Computed values

According to PBEsol, Tl2WO4 (thallium tungsten oxide) (I-42m) has an orientationally averaged effective hole mass (harmonic average) of 0.890 m_0.

According to PBEsol, Cd2Hg4STe5 (P3m1) (+1.5% uniaxial strain along [1-100]) has a min. optical phonon freq. at Γ (imag. as negative) of 14.75 1/cm.

At the PBEsol level, Cd5SeTe4 (Imm2) shows a min. optical phonon freq. at Γ (imag. as negative) of 29.29 1/cm, a directionally averaged lattice thermal conductivity κ_L at room temperature of 4.222 W/(m·K) and a Tr(κ_L)/3 at room temperature with zero isotopic mass variance of 4.264 W/(m·K).

In the lab, MgSiP2 (I-42d) shows a volume of 20.65 Å³/atom (diffraction). At the r2SCAN level, chalcopyrite MgSiP2 shows a mean atomic volume of 20.8 Å^3/atom.

At the r2SCAN level, Pb3SnSe3Te (R3m) shows a mean atomic volume of 30.3 Å^3/atom.

At the HSE06 level, Ga5Sb3Te3 (Pmm2) shows a calculated energy band gap of 0.71 eV.

At the PBEsol level, SrTaNO2 (P4mm) shows an elastic modulus C13 of 107.0 GPa, an elastic modulus C33 of 159.5 GPa, an elastic modulus C44 of 90.79 GPa, a polycrystalline Poisson's ratio ν (Hill average) of 0.258, a longitudinal sound velocity v_l (polycrystalline) of 5.971 km/s and a transverse acoustic velocity v_T in polycrystalline form of 3.410 km/s.

According to PET-OMat-S (machine-learned potential), CsIrSe2 (R3m) has a bulk modulus K of 54 GPa.

At the PBEsol level, Ta3Cr (P4/mmm) shows an elastic modulus C13 of 168.8 GPa, an elastic modulus C33 of 311.8 GPa, an elastic modulus C44 of 56.44 GPa, a polycrystalline Poisson's ratio ν (Hill average) of 0.373, a longitudinal sound velocity v_l (polycrystalline) of 4.398 km/s and a transverse acoustic velocity v_T in polycrystalline form of 1.981 km/s.

At the r²SCAN+D4 level, Zn4SeS2Te (Cm) (+3.6% strain applied along the [100] axis) shows a mean atomic volume of 22.6 Å^3/atom.

At the PBEsol level, scheelite HfGeO4 (-1.2% strain applied along the [100] axis) shows an E_strain of 1.464 meV atom⁻¹ and a uniaxial stress σ (positive in tension) of -3.781 GPa.

According to PBEsol, herzenbergite (SnS) (+3% biaxial strain parallel to (100)) (remark: doubtful: it relaxed to a cell whose proportions differ from the given one's by over 8%) has an E_strain of 10.04 meV atom⁻¹ and a mean in-plane stress σ_∥ (positive = tensile) of 2.246 GPa.

At the PBEsol level, Rb2TeO4 (I4/mmm) shows an elastic modulus C13 of 22.92 GPa, an elastic modulus C33 of 75.77 GPa, an elastic modulus C44 of 15.63 GPa, a polycrystalline Poisson's ratio ν (Hill average) of 0.253, a longitudinal sound velocity v_l (polycrystalline) of 4.507 km/s and a transverse acoustic velocity v_T in polycrystalline form of 2.593 km/s.

At the PBEsol level, Zr6AgIn (Pm-3) shows a density of states within about 0.4 eV of the Fermi energy of 0.959 states/eV per atom, a modulus of rigidity (Hill average) of 55.54 GPa, a Hill-averaged Young's modulus of 142.6 GPa, an elastic modulus C11 of 212.9 GPa, an elastic modulus C12 of 58.65 GPa and an elastic modulus C44 of 44.49 GPa.

At the LDA level, CrB-type VB shows a density of states within about 0.2 eV of the Fermi energy of 0.302 states/eV per atom and a ⟨v_F⟩ of 4.085 10⁵ m/s.

At the SevenNet-0+D3(BJ) (machine-learned potential) level, Hf2H4Se3S (Cm) (remark: doubtful: it relaxed to a cell whose proportions differ from the given one's by over 8%) shows a bulk modulus K of 29 GPa.

Experiment gives BiSI (Pnma) a smallest direct gap of 1.63 eV (room-temperature photoluminescence peak). According to GW (G₀W₀@r²SCAN), BiSI (P3m1) has a calculated minimum direct energy gap of 2.812 eV.

At the HSE06 level, CaMnCl6 (calcium manganese chloride) (C2) shows a calculated energy band gap of 2.03 eV.

At the PBEsol level, Nb4C3N (P4/mmm) shows a min. optical phonon freq. at Γ (imag. as negative) of 141.7 1/cm.

According to r2SCAN, La2Pd2PBiO2 (P4mm) has a mean atomic volume of 19.8 Å^3/atom.

According to PET-OMAD-S+D3(BJ) (machine-learned potential), HfPt3S3Se5 (Pm) (remark: doubtful: it relaxed to a cell whose proportions differ from the given one's by over 8%) has a modulus of rigidity (Hill average) of 26.85 GPa, a Hill-averaged Young's modulus of 70.23 GPa and a polycrystalline Poisson's ratio ν (Hill average) of 0.308.

According to r2SCAN, Ga3AlP2Sb2 (P3m1) (+1% uniaxial strain along [11-20]) has a density of states within about 0.2 eV of the Fermi energy of 0.024 states/eV per atom, an E_strain of 0.772 meV atom⁻¹ and a uniaxial stress σ (positive in tension) of 1.003 GPa.

According to vdW-DF, Sc2TeS (R3m) (+2% biaxial strain parallel to (11-20)) has a mean atomic volume of 23.0 Å^3/atom.

According to PET-OMat-S (machine-learned potential), MgTi2O4 spinel (Fd-3m) (+1% biaxial strain parallel to (110)) has an E_strain of 1.484 meV atom⁻¹ and a mean in-plane stress σ_∥ (positive = tensile) of 2.131 GPa.

According to r2SCAN, GaAlAsSb (Pmm2) (remark: without LO-TO splitting) has a highest phonon wavenumber at q = 0 (without LO–TO splitting) of 349 1/cm.

In experiments on TeO3 (R-3c), the optical gap is 3.1 eV (at an unstated temperature, by diffuse reflectance). According to sX-LDA, TeO3 (R-3c) has a calculated energy band gap of 2.76 eV.

According to PBEsol, Na2LaBiTeS3 (Pm) has a min. optical phonon freq. at Γ (imag. as negative) of 48.67 1/cm, an average high-frequency dielectric constant of 7.632 and a direction-averaged n(0) of 2.763.

According to r2SCAN, Ir2Ni2GeSi (P4mm) has a density of 13.13 g/cm³, a mean distance to the closest neighbouring atom of 2.350 Å, a lattice constant a of 3.548 Å, a lattice parameter c of 6.054 Å and an Ir-site bond length averaged over the 13 nearest neighbours of 2.777 Å.

At the r2SCAN level, PbCdSn2Se4 (P2/m) (-1.5% uniaxial strain along [100]) (remark: without LO-TO splitting) shows a highest phonon wavenumber at q = 0 (without LO–TO splitting) of 155 1/cm.

According to PBEsol+D3(BJ), orthorhombic CuGeO3 (remark: not the ground state) has a maximum local spin moment of 0.554 μB.

According to MACE-MPA-0 (machine-learned potential), Ge3Sn2C3 (Fmm2) has a min. optical phonon freq. at Γ (imag. as negative) of 92.82 1/cm.

At the LDA level, K2Ag2SeTe (P-6m2) shows a mean atomic volume of 26.7 Å^3/atom.